Calculated properties

| crystal | space group | case | theory | result | experiment |
|---|---|---|---|---|---|
| cubic HfFeHg4 | F-43m | - | DFT-HSE06 | highest spin moment of any atom 3.270 μB | - |
| rhombohedral Fe3PtSi4 | R3 | - | DFT-HSE06 | highest spin moment of any atom 0.981 μB | - |
| Heusler MnCo2Si | Fm-3m | - | DFT (LDA) | highest spin moment of any atom 2.848 μB | ordered moment 3.57 μB (Heusler, for Mn) |
| CmO2 | Fm-3m | - | PBEsol+U | highest spin moment of any atom 6.455 μB | - |
| monoclinic TiVPtS6 | Cm | on the lattice of TiVPtSe6 | MS-B86bl | highest spin moment of any atom 1.242 μB | - |
| GdNbO4 | C2/c | +3% biaxial strain in the (001) plane | DFT-PBEsol | highest spin moment of any atom 6.882 μB; strain energy per atom 10.90 meV/atom; average in-plane stress (σxx + σyy)/2 (tensile > 0) 3.900 GPa | - |
| rhodochrosite (MnCO3) | - | - | mBJ | highest spin moment of any atom 4.600 μB | ordered moment 5 μB (calcite, for Mn) |
| orthorhombic NiMoO4 | Cmcm | spins parallel | rVV10+U | highest spin moment of any atom 1.820 μB | NiMoO4 (C2/m): ordered moment 1.62 μB (for Ni, 1.5 K, neutron powder diffraction) |